First-principles data

At the HSE06 level, gurimite (Ba₃V₂O₈) shows a calculated direct gap Eg^dir of 5.55 eV and a calculated band-gap energy (incl. SOC) of 5.37 eV. As measured, it has an optical gap of 3.57 eV (powder, diffuse reflectance edge) and an optical gap of 4.0 eV (rhombohedral, fundamental absorption boundary, optical absorption).